Calculated properties

r2SCAN gives Fe₄MnGa₅ intermetallic [P4/mmm, No. 123] a density of states within about 0.2 eV of the Fermi energy of 0.854 states/eV per atom, a degree of spin polarisation around E_F of -63.22 % and a maximum atom-resolved spin moment of 3.145 μB. r2SCAN predicts that V₂Ni₃ intermetallic [I4/mmm, No. 139] has a mean atomic volume of 11 Å^3/atom. r2SCAN+D3(BJ) gives tetrafluorobenzene (C₆H₂F₄) [P2₁/c, No. 14] a CBM effective mass of 2.52 m0. SevenNet-l3i5 (machine-learned potential) predicts that SnBiSe2 [P21/m] (remark: doubtful: it relaxed to a cell whose proportions differ from the given one's by over 8%) has a lowest zone-centre optic mode frequency (negative when imaginary) of -62.83 1/cm. r2SCAN gives RhLi7 [Fm-3m] (+3.38% shear strain between [001] and [110]) a density of states within about 0.2 eV of the Fermi energy of 0.374 states/eV per atom, a strain energy of 1.508 meV per atom and a shear component of the stress tensor of 0.715 GPa. PBEsol predicts that cesium sodium iron bromide (Cs₂NaFeBr₆) [Fm3̄m, No. 225] (remark: not the ground state) has a lowest zone-centre optic mode frequency (negative when imaginary) of 19.71 1/cm. r2SCAN gives Sc₆C₂N [C2/m, No. 12] a density of states within about 0.2 eV of the Fermi energy of 0.464 states/eV per atom. LDA gives SnPtSSe₃ [Cm, No. 8] a computed band gap of 0.7 eV. HSE06+D3 predicts that C9H3Cl2NO2S [C2/c] (at 3 GPa) has a mean atomic volume of 11 Å^3/atom. In the lab, C9H3Cl2NO2S (C2/c) at ambient pressure shows a volume of 13.11 Å³/atom (120 K, diffraction). MGGAC gives cesium silver oxide (CsAgO₂) [Pmmm, No. 47] (remark: doubtful) a hole effective mass m_h* harmonically averaged over directions of 2.055 m0. HSEsol gives CrRu₂MgZn intermetallic [Pmmn, No. 59] (+0.75% biaxial strain in the (100) plane) a density of states within about 0.4 eV of the Fermi energy of 0.310 states/eV per atom, a strain energy of 0.994 meV per atom and an average of the two in-plane principal stresses (tension taken as positive) of 1.445 GPa. AM05 predicts that Pt₇Ni intermetallic [Fm3̄m, No. 225] (no spin) has a density of states within about 0.4 eV of the Fermi energy of 1.645 states/eV per atom and a relative energy E_rel (FM-initialized state taken as zero) of 62.33 meV per Ni atom.